Within HSE, CrTlO2Cl2 [No. 25] (AFM, alternating (100) planes) is found to have a largest spin moment on one atom of 2.658 μB. Ce2CN2O2 [No. 164] (using the Yb2CN2O2 cell parameters) was studied in HSE, where its largest spin moment on one atom equals 0.917 μB. Within HSE, copper(II) metavanadate [No. 2] (+2% [001] uniaxial strain, lateral dimensions fixed) is found to have a largest spin moment on one atom of 0.773 μB. In the lab, unstrained CuV2O6 (triclinic, P-1) shows an ordered moment of 0.7 μB (for Cu, 0 K, powder neutron diffraction with NMR extrapolation). Mn2Se3 [No. 148] was studied in HSEsol, where its largest spin moment on one atom equals 3.794 μB. Within DFT-LDA, MnRhAsO [Pmmn] (spins up-up-down-down) is found to have a largest spin moment on one atom of 2.842 μB. Mg2MoInO6 [R3] (+2% biaxial strain in the (0001) plane) was studied in HSE, where its largest spin moment on one atom equals 0.874 μB, its energy relative to the unstrained cell equals 8.815 meV/atom and its mean in-plane stress, positive in tension equals 6.624 GPa. UKCsBr6 [No. 216] (+0.5% (111) biaxial strain) was studied in HSE03 (remark: doubtful: the cells may be in different spin or electronic states, so their differences needn't come from the stated change), where its largest spin moment on one atom equals 2.043 μB. Cr2OSBr2 [No. 59] (P = 1 GPa) was studied in DFT-LDA, where its largest spin moment on one atom equals 3.258 μB. TiMoZrHfO8 [No. 16] (+1.6% uniaxial deformation along [010]) was studied in GGA-PBEsol, where its largest spin moment on one atom equals 1.099 μB, its energy relative to the unstrained cell equals 2.373 meV/atom and its uniaxial stress, positive in tension equals 4.422 GPa. ordered MnSe0.5Te0.5 [No. 156] (using the Cd2SeTe cell parameters) was studied in r²SCAN+rVV10, where its largest spin moment on one atom equals 4.663 μB. RuLaBa2O6 [No. 148] (-0.8% uniaxial deformation along [1-100]) was studied in r²SCAN, where its largest spin moment on one atom equals 2.099 μB, its energy relative to the unstrained cell equals -0.048 meV/atom and its uniaxial stress, positive in tension equals -0.103 GPa. In the lab, unstrained RuLaBa2O6 (P-1) shows an ordered moment of 1.96 μB (powder, for Ru, neutron diffraction). CuFr2Cl5 [No. 123] (biaxially strained by +1.5% in the (001) plane, cell otherwise fixed) was studied in r²SCAN (remark: doubtful: the k-mesh, or the interpolation on it, may be too coarse), where its largest spin moment on one atom equals 0.538 μB.